Simulation summary

When the trigonal InSiTe₃ (0001) surface (space group #162) (outermost layer 3 Te, subsurface Si, from the bulk band edges) is calculated with r2SCAN+rVV10, the conduction band minimum below the vacuum level is 4.7 eV.
When the monoclinic GdKGeS₄ (001) surface (space group #4) (outermost layer K, subsurface S, from the bulk band edges) is calculated with DFT-HSE06, the conduction band minimum below the vacuum level is 1.3 eV.
When the hexagonal Nb₂Cs₃Cl₉ (0001) surface (space group #194) (outermost layer Cs, subsurface 3 Cl, from the bulk band edges) is calculated with r2SCAN+rVV10, the conduction band minimum below the vacuum level is 3.4 eV.
When the monoclinic GdBa₂Cl₇ (010) surface (space group #14) (outermost layer Cl, subsurface Ba, from the bulk band edges) is calculated with r2SCAN+rVV10, the conduction band minimum below the vacuum level is 3.3 eV.
When the (011) surface of CaGa2S4 (space group Fddd) (ending in S over 3 S, from the bulk band edges) is calculated with DFT-HSE06, the conduction band minimum below the vacuum level is 3.7 eV.
When the low-temperature clinopyroxene CrLiSi₂O₆ (100) surface (outermost layer half a layer of O, subsurface LiCr, O, 2 O, Si, Si, 2 O, O, LiCr, 2 O and O, from the bulk band edges) is calculated with r2SCAN+U, the conduction band minimum below the vacuum level is 3.5 eV.
We ran DFT-r2SCAN on the rhombohedral ZrMgO₃ (112̄0) surface (space group #161) (outermost layer O, subsurface 2 O, from the bulk band edges) and found that its conduction band minimum below the vacuum level is 2.3 eV.
We ran DFT-r2SCAN on the olivine Mn₂GeS₄ (010) surface (outermost layer MnGeS₂, subsurface S, from the bulk band edges) and found that its conduction band minimum below the vacuum level is 4.3 eV.
Experimentally, ZnTe (F-43m) has an electron affinity of 3.53 eV. We ran r2SCAN+rVV10 on the hexagonal ZnTe (101̄1) surface (space group #181) (outermost layer half a layer of Zn, subsurface Zn and Te, from the bulk band edges) and found that its conduction band minimum below the vacuum level is 4.1 eV.
When the rhombohedral BaZrB₂O₆ (0001) surface (space group #167) (outermost layer half a layer of Ba, subsurface BO₃, from the bulk band edges) is calculated with DFT-HSE06, the conduction band minimum below the vacuum level is -0.8 eV.
We ran DFT-HSE06 on the orthorhombic PbCdK₂ (110) surface (space group #63) (outermost layer K, subsurface Pb, from the bulk band edges) and found that its conduction band minimum below the vacuum level is 2.0 eV.
We ran DFT-HSE06 on the orthorhombic RbH₂PO₂ (001) surface (space group #62) (outermost layer 2 H, subsurface Rb, from the bulk band edges) and found that its conduction band minimum below the vacuum level is -0.2 eV.
When the cubic double perovskite WMgBa₂O₆ (100) surface (outermost layer O, subsurface 2 Ba, from the bulk band edges) is calculated with DFT-HSE06, the conduction band minimum below the vacuum level is 0.6 eV.
When the (001) surface of Y2VO5 (space group C2/c) (ending in YO over O, from the bulk band edges) is calculated with r2SCAN+U, the conduction band minimum below the vacuum level is 2.4 eV.
We ran DFT-HSE06 on the monoclinic YLiKF₅ (100) surface (space group #14) (outermost layer KF, subsurface F, from the bulk band edges) and found that its conduction band minimum below the vacuum level is -0.2 eV.
When the (0001) surface of Nb3Cl8 (space group P-3m1) (ending in 3 Cl over Cl, from the bulk band edges) is calculated with r2SCAN+rVV10, the conduction band minimum below the vacuum level is 4.4 eV.
When the monoclinic FeCuAg₂F₇ (111̄) surface (space group #15) (outermost layer F, subsurface F and F, from the bulk band edges) is calculated with DFT-HSE06, the conduction band minimum below the vacuum level is 5.3 eV.
When the orthorhombic Bi₂GeS₄ (100) surface (space group #62) (outermost layer S, subsurface Ge, from the bulk band edges) is calculated with r2SCAN+rVV10, the conduction band minimum below the vacuum level is 4.5 eV.
When the monoclinic NiZnP₄O₁₂ (001) surface (space group #15) (outermost layer O, subsurface O and O, from the bulk band edges) is calculated with DFT-HSE06, the conduction band minimum below the vacuum level is 3.9 eV.
When the monoclinic TiBa₂S₄ (101̄) surface (space group #11) (outermost layer Ba, subsurface S, from the bulk band edges) is calculated with DFT-HSE06, the conduction band minimum below the vacuum level is 1.7 eV.
When the α-Cu₃As₂O₈ (100) surface (space group #14) (outermost layer Cu, subsurface half a layer of O and O, from the bulk band edges) is calculated with DFT-HSE06, the conduction band minimum below the vacuum level is 3.7 eV.
When the monoclinic Ag₃SbSe₂S₂ (100) surface (space group #5) (outermost layer Ag, subsurface Se, from the bulk band edges) is calculated with DFT-HSE06, the conduction band minimum below the vacuum level is 4.7 eV.
When the orthorhombic GaSr₂AsSe₅ (010) surface (space group #36) (outermost layer AsSe, subsurface Se, from the bulk band edges) is calculated with DFT-HSE06, the conduction band minimum below the vacuum level is 4.3 eV.
When the monoclinic La₃SbO₃ (102̄) surface (space group #12) (outermost layer 2 O, subsurface LaO, from the bulk band edges) is calculated with DFT-r2SCAN, the conduction band minimum below the vacuum level is 2.0 eV.
We ran DFT-r2SCAN on the trigonal HgMgS₂ (101̄0) surface (space group #156) (outermost layer MgS, subsurface HgS, from the bulk band edges) and found that its conduction band minimum below the vacuum level is 4.7 eV.
We ran DFT-HSE06 on the HTT CuLa₂O₄ (101) surface (outermost layer CuO, subsurface O, from the bulk band edges) and found that its conduction band minimum below the vacuum level is 2.3 eV.
When the rhombohedral perovskite GaLaO₃ (101̄4) surface (outermost layer O, subsurface LaGaO, from the bulk band edges) is calculated with DFT-HSE06, the conduction band minimum below the vacuum level is 2.0 eV.
When the orthorhombic RhSr₂O₃ (101) surface (space group #71) (outermost layer Sr, subsurface O, from the bulk band edges) is calculated with DFT-r2SCAN, the conduction band minimum below the vacuum level is 1.8 eV.
When the paraelectric hexagonal MnYO₃ (101̄1) surface (outermost layer half a layer of Y, subsurface 2 O, from the bulk band edges) is calculated with r2SCAN+U, the conduction band minimum below the vacuum level is 2.8 eV.
We ran DFT-r2SCAN on the triclinic Ba₃Sb₂O₆ (001) surface (space group #2) (outermost layer Ba, subsurface Sb, from the bulk band edges) and found that its conduction band minimum below the vacuum level is 0.7 eV.
When the monoclinic C₈HN₄O₂Rb (100) surface (space group #14) (outermost layer half a layer of OH, subsurface half a layer of RbCN₂, half a layer of CN, half a layer of C, half a layer of CO, half a layer of CN, half a layer of C, half a layer of C, half a layer of CN, half a layer of CO, half a layer of C, half a layer of CN, half a layer of RbCN₂, half a layer of OH and OH, from the bulk band edges) is calculated with DFT-HSE06, the conduction band minimum below the vacuum level is 3.6 eV.
When the (11-1) surface of RbSO2F (space group P21/m) (ending in O over SF, from the bulk band edges) is calculated with DFT-HSE06, the conduction band minimum below the vacuum level is 1.4 eV.